At the GGA-PBEsol level, Li2TaNbO6 (R3) (+0.8% biaxial strain in the (0001) plane) shows a V/N of 11 A^3/atom.

At the LDA level, lonsdaleite (C) (P63/mmc) shows a V/N of 6 A^3/atom. Experimentally, it has a volume of 5.66 Å³/atom (diffraction).